According to mBJ, HfGeO4 (I41/a) (+6.75% shear strain between [100] and [001]) has a theoretical band gap of 6.21 eV. According to HSE06@PBE, InGa2AlO6 (R3) has a theoretical band gap of 4.05 eV. At the DFT-PBE level, indium(III) phosphide (No. 186) (lattice parameters set to InAs values) (remark: doubtful: the gap is so narrow that the bands may be crossed or inverted) shows a theoretical band gap of 0.14 eV. In experiments on InP (P63mc), the band gap is 1.42 eV (nanostructure, 300 K, photoluminescence). According to DFT (LDA), BWO (No. 41) has a theoretical band gap of 1.71 eV. According to PBE0+D3(BJ)+SOC, wurtzite InN (P63mc) has a theoretical band gap of 1.35 eV. As measured, InN (P63mc) has a band gap of 0.7 eV (300 K, direct). At the DFT-HSE06 level, anatase-type zirconium oxide (-3% biaxial strain in (110), no Poisson relaxation) shows a theoretical band gap of 5.66 eV. Experimentally, unstrained ZrO2 (phase not stated) has a band gap of 5.8 eV. At the DFT (LDA) level, MgSSnTe (No. 123) shows a theoretical band gap of 0.00 eV. According to DFT-PBE, CuZnSe2 (Pmc21) has a theoretical band gap of 0.00 eV.